Within GFN1-xTB (tight binding), cubic GaP (+0.8% biaxial strain in the (001) plane) is found to have a min. optical phonon freq. at Γ (imag. as negative) of 295.2 cm^-1.
Within DFT (PBEsol), La2Ta2O9 (C2/m) is found to have a unit-cell parameter a of 15.49 angstrom, a cell length b of 3.878 angstrom, a length of lattice vector c of 6.685 angstrom, a density ρ of 6.827 g cm⁻³, a mean nearest-neighbor separation of 2.004 angstrom and a lattice parameter β (conventional cell) of 108.3 °.
VN (Fm-3m) (at 9 GPa) was studied in LAK, where its density of states at the Fermi energy equals 0.846 states/eV per atom and its average Fermi velocity equals 4.372 10⁵ m/s.
Within optB88-vdW, HfSe2 (P63/mmc) is found to have a formation energy per atom of -1.24 eV atom⁻¹.
Within DFT (PBE), Na2MnZnSb2 (P-4m2) (+2% biaxial strain in the (001) plane) is found to have a volume per atom of 25.1 Å³ per atom.
Li3Ga2 (R-3m) was studied in DFT (PBE), where its volume per atom equals 15.2 Å³ per atom. As measured, it has a volume of 15.30 Å³/atom (diffraction).
Within r2SCAN meta-GGA, delta-WN (P-6m2) (at 16 GPa) is found to have a min. optical phonon freq. at Γ (imag. as negative) of 506.7 cm^-1.
A 2D form of MgSn2O3 was studied in r2SCAN meta-GGA, where its formation energy per atom equals -1.68 eV atom⁻¹.
La3AlO6 (Cm) was studied in DFT (PBE), where its hole effective mass m_h* harmonically averaged over directions equals 2.304 m_e.
ordered Zr0.5Ti0.5O2 (C2/m) (+0.8% uniaxial strain along [010]) was studied in DFT (PBE), where its electron band mass equals 1.97 m_e.
PtZnGe2 (P-3m1) was studied in PET-OMAD-S (machine-learned potential), where its Hill shear modulus equals 12.89 GPa, its E_Hill equals 36.81 GPa, its C11 equals 89.23 GPa, its C12 equals 80.90 GPa, its C13 equals 62.20 GPa and its C33 equals 210.8 GPa.
YAl3N4 (R-3m) was studied in DFT (PBE), where its calculated direct band gap equals 1.512 eV.
Mn2IrCo (C2/m) was studied in PET-OMat-S (machine-learned potential) (remark: not the ground state), where its volume per atom equals 11.7 Å³ per atom.
Within DFT (PBEsol), BaF2 (Pnma) (on the lattice of PbF2) is found to have a mean nearest-neighbor separation of 2.541 angstrom and a mean Ba-site bond distance (CN = 7) of 2.583 angstrom.
Fe3Co3Pt2 (Pmmm) was studied in DFT (PBEsol), where its formation energy per atom equals -0.09 eV atom⁻¹.
FeCu2PtNi4 (P4mm) was studied in MACE-MPA-0 (machine-learned potential), where its C44 equals 108.3 GPa, its polycrystalline Poisson's ratio ν (Hill average) equals 0.323, its speed of sound (longitudinal, polycrystalline) equals 5.237 km/s, its S-wave velocity of the polycrystalline material equals 2.681 km/s and its Debye characteristic temperature from elastic data equals 390.3 K.
VTaC2 (I41/amd) (-1% uniaxial strain along [100]) was studied in DFT (PBEsol), where its volume per atom equals 9.9 Å³ per atom.
Within MACE-MPA-0 (machine-learned potential), CoNi4Si10 (R-3m) (-3% uniaxial strain along [0001]) is found to have a volume per atom of 13.2 Å³ per atom.
Pb3SnTi2O9 (Cm) (-0.5% uniaxial strain along [010]) was studied in DFT-LDA (remark: doubtful: the cell may not be fully relaxed), where its electron band mass equals 1.20 m_e.
SrHfCu10 (P6/mmm) (+1.5% biaxial strain in the (10-10) plane) was studied in SevenNet-l3i5 (machine-learned potential), where its volume per atom equals 15.0 Å³ per atom.
Ta2WCo9 (R3m) was studied in vdW-DF-cx, where its volume per atom equals 11.5 Å³ per atom.
Within DFT (PBEsol), BaSbBr (Fdd2) is found to have a unit-cell parameter a of 5.148 angstrom, a cell length b of 10.22 angstrom, a length of lattice vector c of 17.19 angstrom, a density ρ of 4.979 g cm⁻³ and a mean nearest-neighbor separation of 3.072 angstrom.
Within DFT-LDA, beta-GaSe is found to have a calculated direct band gap of 0.819 eV. When it is measured, the smallest direct gap is 1.97 eV (powder, diffuse reflectance).
PbHfO2S (P4/mmm) was studied in PET-OMAD-S (machine-learned potential), where its volume per atom equals 17.0 Å³ per atom.
Within MACE-MPA-0+D3(BJ) (machine-learned potential), BiSb3Zr4O14 (R-3m) is found to have a formation energy per atom of -2.47 eV atom⁻¹.
Within r2SCAN meta-GGA, rock-salt AgCl (Fm-3m) (+0.8% biaxial strain in the (111) plane) is found to have a volume per atom of 21.4 Å³ per atom. In the lab, unstrained AgCl (Fm-3m) shows a volume of 21.33 Å³/atom (diffraction).
TiVCo2Si2 (Pmn21) (+1.5% biaxial strain in the (001) plane, other dimensions held) was studied in DFT-LDA, where its electronic density of states near the Fermi level (within about 0.4 eV) equals 0.855 states/eV per atom.
Within MACE-MPA-0 (machine-learned potential), Pt3P2Se2 (I213) is found to have a K_0 of 73 GPa.
ordered Ba0.5Sr0.5HfO3 (Imm2) (+2.25% shear strain between [100] and [010]) was studied in MACE-MPA-0 (machine-learned potential), where its strain energy per atom equals 2.016 meV per atom and its shearing stress equals 1.991 GPa.
Within revPBE, InGaAlN3 (Cm) is found to have an electron band mass of 0.16 m_e.
Tl2BC2 (I4/mmm) was studied in DFT (PBE), where its calculated band-gap energy equals 0.00 eV.
TiWCo4 (F-43m) was studied in DFT (PBE), where its volume per atom equals 12.1 Å³ per atom.